Calculated properties

When SrCaSbI (space group #123) is calculated with HSE06+D4, the theoretical band-gap energy is 0.2 eV.

When HfPtSi (space group Pnma) is calculated with HSE06, the theoretical band-gap energy is 0.0 eV.

When a sheet of AlIn2GaSe4 is calculated with AM05, the theoretical band-gap energy is 1.6 eV.

We ran GGA-PBE on WTiO4 (space group #65) and found that its theoretical band-gap energy is 0.0 eV.

We ran GGA-PBEsol on the (110) surface of Cu (space group Fm-3m) (10.1 Å film) and found that its theoretical band-gap energy is 0.0 eV. Experiment gives bulk Cu (Fm-3m) a band gap of 0 eV (a metal, no gap).

When an isolated sheet of YCBr is calculated with r²SCAN, the theoretical band-gap energy is 0.0 eV.

We ran HSE06@PBE on an isolated sheet of ordered W0.5Mo0.5Se2 (space group #12) (3 ML) and found that its theoretical band-gap energy is 1.5 eV. Experiment gives W0.5Mo0.5Se2 (monolayer, P63/mmc) an optical gap of 1.57 eV (monolayer, 300 K, photoluminescence).

When ordered SrHf0.5Zr0.5O3 (space group #87) is calculated with HSE06@PBE, the theoretical band-gap energy is 5.7 eV.

We ran LDA on the B2 AlRu (110) surface (6.3 Å thin film) and found that its theoretical band-gap energy is 0.0 eV. When bulk AlRu (Pm-3m) is measured, the band gap is 0 eV (metallic, no gap).

We ran PBE0 on zinc-blende gallium nitride and found that its theoretical band-gap energy is 3.3 eV. As measured, it has a band gap of 3.3 eV (zincblende, 0 K).

When the strontium nitride fluoride (11-20) surface (space group #166) (3.8 Å thin film) is calculated with PBE0@PBE, the theoretical band-gap energy is 2.0 eV.

We ran GGA-PBE on the TiNbB2 (010) surface (space group #38) (9.9 Å thin film) and found that its theoretical band-gap energy is 0.0 eV.

When WMoS4 (space group Cm) is calculated with r2SCAN+D3(BJ), the theoretical band-gap energy is 1.1 eV. Experiment gives WMoS4 (alloy, P63/mmc) a band gap of 1.4 eV (photoluminescence at ambient conditions).

We ran PBE+D3(BJ) on a (001)-oriented film of potassium iodide (approx. thickness 10 Å, Cs instead of the outermost K) and found that its theoretical band-gap energy is 3.5 eV.

When tetragonal scheelite BiVO4 (space group I41/a) is calculated with GGA-PBEsol, the theoretical band-gap energy is 2.1 eV.

When GST124 (space group #160) is calculated with vdW-DF2, the theoretical band-gap energy is 0.2 eV.

We ran GGA-PBEsol on the wurtzite cadmium sulfide (11-20) surface (space group #186) (10.3 Å thin film) and found that its theoretical band-gap energy is 1.7 eV. In experiments on bulk CdS (hexagonal, P63mc), the band gap is 2.42 eV.

When the zirconium monogermanide (10-10) surface (space group #194) (9.9 Å thin film) is calculated with GGA-PBE, the theoretical band-gap energy is 0.0 eV. When bulk ZrGe (Pnma) is measured, the band gap is 0 eV (metallic, no gap).

We ran vdW-DF-cx on the ordered Hf0.5Zr0.5O2 (110) surface (space group #88) (7.1 Å thin film) and found that its theoretical band-gap energy is 3.5 eV.

When ordered Sn0.5Si0.5O2 (space group #65) is calculated with PBE0@PBE, the theoretical band-gap energy is 4.8 eV.

When the (10-10) surface of KBiS2 (space group R-3m) (3.6 Å film) is calculated with PBE+D3, the theoretical band-gap energy is 0.0 eV. Experiment gives bulk KBiS2 (R-3m) a band gap of 1.55 eV (powder, diffuse reflectance).